| Crystal | Space group | System | experiment | Functional | Remark | ΔE_f [eV atom⁻¹] |
|---|---|---|---|---|---|---|
| InGaMgO4 | R3m, no. 160 | - | - | SevenNet-l3i5+D3(BJ) (machine-learned potential) | - | -2.1 |
| CuSe | Fm-3m, no. 225 | - | CuSe (P63/mmc): formation enthalpy -39.5 kJ/mol (298 K) | PBEsol | - | -0.1 |
| L12 AuAg3 | Pm-3m | - | - | AM05 | - | 0.0 |
| Ge6SnSe7 | I4/mmm, no. 139 | - | - | PET-OMat-S (machine-learned potential) | - | -0.2 |
| Ge4SiC3 | P3m1 | - | - | PBEsol | doubtful: it includes the strain energy of another functional's geometry | 0.4 |
| WSi2O6 | C222, no. 21 | - | - | r2SCAN | doubtful: it includes the strain energy of another functional's geometry | -2.5 |
| CsGaF4 | I-4m2, no. 119 | - | - | PBE | - | -2.7 |
| ZrSnSe4 | - | sheet | - | AM05 | - | -0.8 |
| Pd2Te2SeS | P3m1, no. 156 | P3m1-ordered, unlike-pair fraction 12% | - | PBE | doubtful: it includes the strain energy of another functional's geometry | -0.2 |
| cubic ZnS | - | - | formation enthalpy -206.1 kJ/mol | PBEsol | - | -0.8 |
| Au3Cu3Sn2 | Pm, no. 6 | - | - | PBEsol | doubtful: it includes the strain energy of another functional's geometry | 0.0 |
| Mg2Co3Pd3C2 | P-4m2, no. 115 | - | - | LAK | doubtful: it includes the strain energy of another functional's geometry | 0.2 |
| Mg2CuO3 | Immm, no. 71 | - | - | PBEsol | doubtful: it includes the strain energy of another functional's geometry | -2.1 |
| Fe3Co4Ni2Si3 | P-3m1 | - | - | LDA | doubtful: it includes the strain energy of another functional's geometry | -0.3 |
| GeGa2Te4 | R-3m, no. 166 | - | - | PBEsol | - | -0.1 |
| TiTa3Co8 | P-4m2 | - | - | PBEsol | - | -0.3 |